{"compound": "Sr2Au3ZnGa4", "space_group": "P-4m2", "system": "neutral Sr vacancy, 40-atom cell, from the pure elements", "method": "PET-OMAD-S (machine-learned potential)", "formation energy [eV]": 3.20}
{"compound": "DyFe4Si2", "space_group": "P42/mnm", "method": "PBEsol", "lattice constant a [Å]": 6.953, "lattice constant c [Å]": 3.706, "density [g/cm³]": 8.194, "mean distance to the nearest neighbour [Å]": 2.394, "shortest distance between two atoms [Å]": 2.331, "observed": "a = 7.169 Å (single crystal, single-crystal X-ray diffraction)"}
{"compound": "PuNi2Si2", "space_group": "I4/mmm", "system": "V_{Pu}[0] defect, 40-atom supercell, referenced to the pure elements", "method": "PBEsol", "formation energy [eV]": 4.27}
{"compound": "Li3TaO4", "space_group": "C2/m", "system": "V_{O}[0] defect (next to 5 Li and 1 Ta), 48-atom host supercell", "method": "optB88-vdW", "net spin moment of the cell [μB]": 0.001, "largest spin moment on one atom [μB]": 0.000}